DFT results

At the vdW-DF-cx level, NiSi2 [Fm-3m] shows a theoretical band gap E_g of 0.0 eV. At the DFT (LDA) level, rhombohedral Ga3InO6 [R3] (uniaxial [0001] strain of -0.75%) shows a theoretical band gap E_g of 2.2 eV. In experiments on (In0.25Ga0.75)2O3 (alloy), the band gap is 4.55 eV (PLD film). At the HSEsol level, rhombohedral NaS2Yb [R-3m] (remark: 4f levels left out) shows a theoretical band gap E_g of 3.2 eV. As measured, NaS2Yb (R-3m) has a band gap of 2.7 eV (optical absorption). At the DFT-PBEsol level, D022 VNi3 [I4/mmm] (+1% uniaxial strain along [001], other dimensions held) shows a theoretical band gap E_g of 0.0 eV. At the r2SCAN+D3(BJ) level, orthorhombic As3Ga2In [Imm2] shows a theoretical band gap E_g of 0.2 eV. At the HSE06@PBE level, inverse spinel Mg2O4Sn [Imma] shows a theoretical band gap E_g of 4.4 eV. According to DFT-PBEsol, tetragonal O4TiZr [I-4m2] has a theoretical band gap E_g of 2.2 eV. In the lab, O4TiZr (alloy, Pbcn) shows a band gap of 3.65 eV (diffuse reflectance at room temperature). According to GW (G0W0 from PBE), hexagonal MoS4W [P-6m2] (biaxial ε_∥ = +1%, (0001) plane) has a theoretical band gap E_g of 1.2 eV. Experiment gives unstrained MoS4W (alloy, P63/mmc) a band gap of 1.4 eV (photoluminescence at ambient conditions). According to HSE06@PBE, rhombohedral INSr2 [R-3m] has a theoretical band gap E_g of 3.0 eV. According to DFT-r2SCAN, rhombohedral Cs3I12In2Li2Rb [R3m] has a theoretical band gap E_g of 1.5 eV. According to PBE0@PBE, trigonal AlBiO4 [P3_221] (cell parameters taken from AlSbO4) has a theoretical band gap E_g of 3.5 eV. At the DFT-HSE06 level, 2H-CSi [P6_3mc] (wurtzite input cell) shows a theoretical band gap E_g of 3.3 eV. Experiment gives CSi (P63mc) a band gap of 3.3 eV (2H, indirect). At the DFT-PBEsol level, ZrHfSiO6 [P2] (+3% uniaxial strain along [010]) shows a theoretical band gap E_g of 4.7 eV. At the AM05 level, M'-LuO4Ta shows a theoretical band gap E_g of 4.0 eV. According to DFT-PBEsol, trigonal Be3CdS2Se2 [P3m1] has a theoretical band gap E_g of 2.2 eV. According to GW (G0W0 from PBE), trigonal Cd2SSe [P3m1] has a theoretical band gap E_g of 1.4 eV. According to PBEsol+D3, Sn4S3Se5 [Cm] (-1.5% biaxial strain in the (010) plane) has a theoretical band gap E_g of 0.4 eV. According to DFT (LDA), diamond-cubic Ge has a theoretical band gap E_g of 0.3 eV. According to HSE06@PBE, Mo4SSeTe6 [P3m1] (+1% biaxial strain in the (10-10) plane) (remark: doubtful: the step to a band edge, which was taken from another method's bands, may not hold here) has a theoretical band gap E_g of 0.5 eV. According to DFT-PBE, tetragonal AuPb4Rh [I422] (uniaxial strain ∥ [110]: +1.6%, transverse dimensions constant) has a theoretical band gap E_g of 0.0 eV. At the DFT-PBEsol level, Tl3GeF7 [P4/mbm] (-0.8% biaxial strain in the (001) plane) shows a theoretical band gap E_g of 3.4 eV. At the HSEsol level, K2Si2O5 [I41/a] shows a theoretical band gap E_g of 6.1 eV. At the PBE0@PBE level, trigonal Cd2PbSSe2 [P-3m1] (biaxial ε_∥ = +1.2%, (0001) plane) shows a theoretical band gap E_g of 1.4 eV. At the DFT-PBEsol level, tetragonal KNbO2S [P4mm] (+4.5% equibiaxial strain in (001), other strain components zero) shows a theoretical band gap E_g of 1.5 eV.